First-principles data

PET-OMat-S (machine-learned potential) gives Zn3SnTe4 (No. 121) (remark: without LO-TO splitting) a highest Γ-point phonon frequency of 168 cm^-1.

r²SCAN+D3(BJ) predicts that Ba2SrCaO4 (No. 10) (remark: without LO-TO splitting) has a highest Γ-point phonon frequency of 444 cm^-1.

Tersoff (force field) predicts that Si5C (P3m1) (-0.8% biaxial strain in the (0001) plane) (remark: without LO-TO splitting) has a highest Γ-point phonon frequency of 841 cm^-1.

PET-OMAD-S (machine-learned potential) predicts that YScZn2Ga2 (P-3m1) (remark: without LO-TO splitting) has a highest Γ-point phonon frequency of 235 cm^-1.

PBEsol gives W2CrFe (No. 225) (remark: without LO-TO splitting) a highest Γ-point phonon frequency of 273 cm^-1.

PET-OMAD-S (machine-learned potential) predicts that MgZr6Sn (P-6m2) (remark: without LO-TO splitting) has a highest Γ-point phonon frequency of 268 cm^-1.

r2SCAN predicts that Ag3VTe4 (No. 215) (+2% equibiaxial strain in (110)) (remark: without LO-TO splitting) has a highest Γ-point phonon frequency of 262 cm^-1.

PBEsol gives Ga3NO3 (No. 166) (remark: without LO-TO splitting) a highest Γ-point phonon frequency of 765 cm^-1.

r2SCAN predicts that AgCuAl2S2Te2 (No. 5) (remark: without LO-TO splitting) has a highest Γ-point phonon frequency of 402 cm^-1.

r2SCAN predicts that SrRu2S4O2 (No. 5) (+1% equibiaxial strain in (001)) (remark: without LO-TO splitting) has a highest Γ-point phonon frequency of 539 cm^-1.

r2SCAN predicts that K2H6GeO6 (No. 148) (remark: without LO-TO splitting) has a highest Γ-point phonon frequency of 3600 cm^-1.

CHGNet 0.3.0 (machine-learned potential) predicts that Ga5N3As2 (R3m) (+2% biaxial strain in the (10-10) plane, other dimensions held) (remark: without LO-TO splitting) has a highest Γ-point phonon frequency of 513 cm^-1.

r2SCAN predicts that BaY2O4 (Fd-3m) (+1.5% biaxial strain in the (110) plane) (remark: without LO-TO splitting) has a highest Γ-point phonon frequency of 555 cm^-1.

GFN1-xTB (tight binding) predicts that InGa2P3 (I-4m2) (-2.4% biaxial strain in the (001) plane) (remark: without LO-TO splitting) has a highest Γ-point phonon frequency of 363 cm^-1.

PBEsol predicts that WRu5Al4 (P4/mmm) (remark: without LO-TO splitting) has a highest Γ-point phonon frequency of 346 cm^-1.

PBEsol gives KC2O2 (No. 12) (remark: without LO-TO splitting) a highest Γ-point phonon frequency of 1798 cm^-1.

MACE-MPA-0 (machine-learned potential) gives SrCaCdAsSb (No. 36) (+2% uniaxial deformation along [100], cell otherwise fixed) (remark: without LO-TO splitting) a highest Γ-point phonon frequency of 195 cm^-1.

LDA predicts that IrCuAl2 (No. 123) (remark: without LO-TO splitting) has a highest Γ-point phonon frequency of 406 cm^-1.

PBEsol gives K3TaSeTe3 (R3m) (remark: without LO-TO splitting) a highest Γ-point phonon frequency of 278 cm^-1.

r²SCAN+D4 predicts that 3R beta-CuCNS (R3m) (remark: without LO-TO splitting) has a highest Γ-point phonon frequency of 2205 cm^-1. In experiments on it, the highest zone-centre phonon is 2173 cm⁻¹ (3-layer polytype, powder, Raman).

PBEsol predicts that ordered Mg0.75Hg0.25O (No. 129) (remark: without LO-TO splitting) has a highest Γ-point phonon frequency of 623 cm^-1.

PBEsol gives MgGaAlSeSTe2 (No. 1) (remark: without LO-TO splitting) a highest Γ-point phonon frequency of 399 cm^-1.

PET-OMAD-S (machine-learned potential) predicts that ordered In0.75Ga0.25As (No. 115) (-0.75% equibiaxial strain in (110)) (remark: without LO-TO splitting) has a highest Γ-point phonon frequency of 237 cm^-1.

HSE06+D3(BJ) gives Bi2Cl2I3Br (P1) (remark: without LO-TO splitting) a highest Γ-point phonon frequency of 209 cm^-1.

PBEsol predicts that PbSe2 (lead diselenide) (No. 140) (remark: without LO-TO splitting) has a highest Γ-point phonon frequency of 259 cm^-1.

PBEsol predicts that CoNiW2As4 (P-3m1) (on the lattice of CoNiW2P4) (remark: without LO-TO splitting) has a highest Γ-point phonon frequency of 352 cm^-1.

r2SCAN predicts that Sn3O4 (Pbam) (remark: without LO-TO splitting) has a highest Γ-point phonon frequency of 625 cm^-1. As measured, Sn3O4 (monoclinic, P21/c) has a highest zone-centre phonon of 700 cm⁻¹ (film, 295 K, Raman).

MACE-MPA-0 (machine-learned potential) predicts that InGaPSb (R3m) (on the lattice of InAlPSb) (remark: without LO-TO splitting) has a highest Γ-point phonon frequency of 333 cm^-1.

r2SCAN gives Ba2YAu5S6 (No. 12) (remark: without LO-TO splitting) a highest Γ-point phonon frequency of 319 cm^-1.

r2SCAN predicts that NaNCO (No. 148) (in the unit cell of AgNCO) (remark: without LO-TO splitting) has a highest Γ-point phonon frequency of 2195 cm^-1.

rVV10 predicts that ordered W0.5Mo0.5Se2 (No. 8) (under an applied pressure of 4 GPa) (remark: without LO-TO splitting) has a highest Γ-point phonon frequency of 325 cm^-1.

HISS predicts that LaCuO (P4/nmm) (on the lattice of LaAuO) (remark: without LO-TO splitting) has a highest Γ-point phonon frequency of 455 cm^-1.